Calculated properties

| Crystal | Space group | Case | Theory | Remark | Result | experiment |
|---|---|---|---|---|---|---|
| RbNaZnS2 | C2/c, #15 | [010]–[100] shear strain: +3.6% | r²SCAN | - | static dielectric constant 10 | - |
| La2IrTe | R-3m, #166 | - | GGA-PBEsol | - | lattice constant a 4.240 Å; lattice constant c 22.41 Å; density 8.533 g/cm³; mean distance to the nearest neighbour 2.997 Å | - |
| InAl3B2As6 | P3m1 | on the lattice of InAl3B2P6 | GGA-PBEsol | - | density of states within about 0.4 eV of the Fermi level 0.087 states/eV per atom | - |
| Ta3TiC2Sn2 | P3m1, #156 | - | TM | - | formation energy -0.6 eV/atom | - |
| ZrTiN | Cmmm | - | DFT-LDA | doubtful: it includes the strain energy of another functional's geometry | formation energy -1.6 eV/atom | - |
| Lu2PdZnO6 | R-3 | - | MACE-MPA-0 (machine-learned potential) | - | elastic constant C44 38.77 GPa; highest zone-centre vibration of the computed cell 551.2 cm⁻¹; Poisson's ratio (Hill average) 0.336; longitudinal speed of sound in a polycrystal 4.838 km/s; transverse speed of sound in a polycrystal 2.403 km/s; elastic Debye temperature 348.4 K | - |
| BiGaO2S | P4mm | - | r2SCAN+D3(BJ) | - | mean electron effective mass 0.31 m_e | - |
| NaInSe2 | R3m, #160 | - | r2SCAN-L | - | volume 25 Å³/atom | NaInSe2 (R-3m): volume = 23.79 Å³/atom (diffraction) |